When monoclinic LiCoAsO₄ (space group C2, monoclinic) is calculated with r²SCAN+U (remark: the magnetic order is undecided), the net spin moment is 0.11 μB/atom.

We ran DFT-r2SCAN on KLiPt (space group P4/nmm) and found that its net spin moment is 0.00 μB/atom.

We ran r²SCAN+U on FeAl3O6 (space group R3) and found that its mass density is 4.33 g cm⁻³ and its ΔE vs. competing phases is 29 meV per atom.

We ran DFT-r2SCAN on NbMoSi4 (space group P6222) and found that its volume is 13.9 Å³ per atom.

We ran DFT-r2SCAN on tetragonal Ce₃Ga₂B₁₂ (space group I4₁/amd, tetragonal) (remark: the magnetic order is undecided) and found that its net spin moment is 0.12 μB/atom.

We ran DFT-r2SCAN on Mn(IO3)2 (space group P21) and found that its formation energy is -0.73 eV per atom. Experiment gives Mn(IO3)2 (phase not stated) a formation enthalpy of -161.3 kcal/mol, or -0.7772 eV/atom (298 K, solubility versus temperature).

We ran r²SCANh on orthorhombic BaSrCaP₂ (space group Cmc2₁, orthorhombic) and found that its computed smallest valence-to-conduction band separation at the same k-point is 2.02 eV, its mass density is 3.41 g cm⁻³ and its ΔE vs. competing phases is 12 meV per atom.

We ran DFT-r2SCAN on orthorhombic TcP (space group Pnma, orthorhombic) and found that its net spin moment is 0.00 μB/atom.

We ran r²SCAN+U on tetragonal Li₂NiAuO₄ (space group I4/mmm, tetragonal) and found that its net spin moment is 0.00 μB/atom.

We ran DFT-r2SCAN on Cs2PtP6 (space group P-31m) and found that its net spin moment is 0.00 μB/atom.

When cubic Rh₂MnIn (space group Fm-3m, cubic) is calculated with DFT-r2SCAN, the volume is 15.3 Å³ per atom.

When orthorhombic ErCoO₃ (space group Pnma, orthorhombic) is calculated with DFT-r2SCAN, the volume is 10.0 Å³ per atom. Experimentally, ErCoO3 (Pnma) has a volume of 10.20 Å³/atom (diffraction).

We ran DFT-r2SCAN on monoclinic Li₇Fe₄S₈ (space group Cm, monoclinic) and found that its volume is 18.3 Å³ per atom.

When Fe2O(SO4)F2 (space group Ima2) is calculated with DFT-PBE, the maximum magnetic moment on an individual atom is 3.40 μ_B, the μ0M is 0.00 T and the magnetic energy difference ΔE = E_other − EFM (lowest-energy other order) is -332.5 meV per magnetic atom.

When monoclinic ScCrN₂ (space group C2/c, monoclinic) is calculated with r²SCAN+rVV10, the maximum magnetic moment on an individual atom is 2.32 μ_B, the μ0M is 0.00 T and the magnetic energy difference ΔE = E_other − EFM (lowest-energy other order) is -137 meV per magnetic atom.

When trigonal BeAlON (space group P-3m1, trigonal) is calculated with DFT-r2SCAN, the net spin moment is 0.00 μB/atom.

When B2 CoAl (space group Pm-3m, cubic) is calculated with DFT-r2SCAN, the shear modulus G is 137 GPa and the elastic modulus is 327 GPa. Measurements on it find a Young's modulus of 300 GPa (B2, 250 K).

We ran DFT-r2SCAN on Th6ZrAu3 (space group P63mc) (no spin) and found that its volume is 28.6 Å³ per atom.

When triclinic (N₂S₃)(AsF₆)₂ (space group P1, triclinic) is calculated with r²SCAN+D4, the mass density is 3.06 g cm⁻³.

We ran DFT-r2SCAN on rhombohedral Li₃PS₄ (space group R3c, rhombohedral) and found that its B0 is 32 GPa.

When rhombohedral CdNiF₆ (space group R-3, rhombohedral) is calculated with r²SCAN+U, the mass density is 4.83 g cm⁻³ and the ΔE vs. competing phases is -68 meV per atom.

We ran DFT-r2SCAN on rhombohedral LiCrGe₂O₆ (space group R3, rhombohedral) and found that its volume is 9.2 Å³ per atom. Measurements on LiCrGe2O6 (P21/c) find a volume of 10.79 Å³/atom (295 K, diffraction).

We ran r²SCAN+U on europium orthochromite (EuCrO₃) and found that its volume is 11.2 Å³ per atom.

When rhombohedral Ta₂CSe₂ (space group R-3m, rhombohedral) is calculated with r²SCAN+rVV10, the volume is 17.4 Å³ per atom.

When monoclinic Mg₇Al₂O₁₀ (space group P2/m, monoclinic) is calculated with r²SCANh, the volume is 9.2 Å³ per atom.

When orthorhombic Cs₄KBr₅ (space group Amm2, orthorhombic) is calculated with r²SCAN+rVV10, the volume is 38.1 Å³ per atom.

We ran DFT-r2SCAN on monoclinic BaFe₄S₇ (space group Cm, monoclinic) and found that its volume is 22.4 Å³ per atom.

We ran DFT-r2SCAN on tetragonal Mn₂As (space group P4/nmm, tetragonal) and found that its formation energy is -0.36 eV per atom.

We ran PBE force theorem, mean field on tetragonal VMnNi₂Sb₂ (space group P-4m2, tetragonal) (transition: Curie) and found that its mean-field Curie temperature from the magnetic force theorem is 640 K.

When W4CoB3 (space group I4/mcm) is calculated with DFT-r2SCAN, the net spin moment is 0.00 μB/atom.

When rock-salt CoO (space group Fm-3m) is calculated with DFT-r2SCAN, the Li storage capacity down to 1.5 V is 715 mAh/g and the volume change on Li uptake down to 1.5 V is 84 %.

When hexagonal K₂NaZn₃P₃ (space group P-6m2, hexagonal) is calculated with DFT-HSE06, the computed band gap Eg is 1.54 eV.